Computed values

At the optB86b-vdW level, VTaC2 [P4/mmm, No. 123] shows a formation energy from the elements of -0.56 eV per atom. At the PET-MAD-S 1.6 (machine-learned potential) level, KLiNb2O6 [C2, No. 5] (+1.6% (001) biaxial strain) shows a volume per atom of 14.3 Å³/atom. At the PBEsol level, B2 ZnAu shows a volume per atom of 15.4 Å³/atom. As measured, it has a volume of 15.58 Å³/atom (diffraction). At the PBE+U level, K14Fe2O9 [P1, No. 1] shows a volume per atom of 22.8 Å³/atom. At the PBE level, cubic CdF2 (-3.6% (001) biaxial strain) shows a volume per atom of 13.2 Å³/atom. In the lab, unstrained CdF2 (Fm-3m) shows a volume of 13.03 Å³/atom (diffraction). According to PBEsol, anhydrite (CaSO4) (-1.5% (010) biaxial strain) has a lattice constant a of 6.889 Å, a unit-cell parameter b of 6.233 Å, a lattice parameter c of 6.898 Å, a mass per unit volume of 3.053 g/cc, a mean distance to the closest neighbouring atom of 1.618 Å and a distance from sulfur to the closest atom in its first coordination shell of 1.482 Å. As measured, CaSO4 (Cmcm) has a = 6.992, b = 6.24, c = 6.999 Å (diffraction, on the paper's own axes). As measured, unstrained CaSO4 (CaSO4 II (anhydrite), Cmcm) has a density of 2.96 g/cm³. According to PET-OMAD-S (machine-learned potential), Sc2TaBiN4 [P-6m2, No. 187] (+1.5% uniaxial strain parallel to [1-100]) has a strain energy per atom of 2.871 meV/atom and an axial stress under uniaxial loading (tensile positive) of 4.966 GPa. At the revPBE level, ZrW3Si4 [Pmm2, No. 25] shows a calculated bandgap energy of 0.00 eV.